{"compound": "Tl7RuP8O16F16", "space_group": "C2/m", "method": "DFT-HSE06", "computed band gap [eV]": 1.72}
{"compound": "MgNi2O4", "space_group": "No. 51", "method": "r2SCAN+U", "density [g/cm³]": 4.90, "energy above competing phases [meV/atom]": 11}
{"compound": "Cs2Sr3Ti4O11F2", "space_group": "No. 42", "method": "r2SCAN+rVV10", "energy above competing phases [meV/atom]": 17}
{"compound": "BaSr2As2", "space_group": "No. 164", "system": "(01-13) face", "method": "DFT-r2SCAN", "surface energy [J/m²]": 0.58}
{"compound": "La2HfTe4Se", "space_group": "Pnma", "method": "DFT-HSE06", "computed band gap [eV]": 1.01}
{"compound": "K6SrSi4O12", "space_group": "No. 12", "method": "DFT-HSE06", "computed band gap [eV]": 5.62}
{"compound": "Sc3CoC4", "space_group": "Immm", "method": "DFT-r2SCAN", "volume [Å³ per atom]": 11.1, "lab value": "volume 11.11 Å³/atom (293 K, diffraction)"}
{"compound": "K3Sc7Zr3S15", "space_group": "No. 8", "method": "DFT-r2SCAN", "formation energy [eV per atom]": -2.01}
{"compound": "hexagonal molybdenum(IV) telluride", "method": "r2SCAN+rVV10", "volume [Å³ per atom]": 25.8, "lab value": "volume 24.96 Å³/atom (diffraction)"}
{"compound": "EuAl3", "space_group": "No. 194", "method": "DFT-r2SCAN", "bulk modulus [GPa]": 65}
{"compound": "Mg6Zn11As2Te14", "space_group": "Fmm2", "method": "DFT-r2SCAN", "bulk modulus [GPa]": 43}
{"compound": "Na2Er2Hg3", "space_group": "I4/mmm", "method": "r2SCAN+rVV10", "volume [Å³ per atom]": 25.8}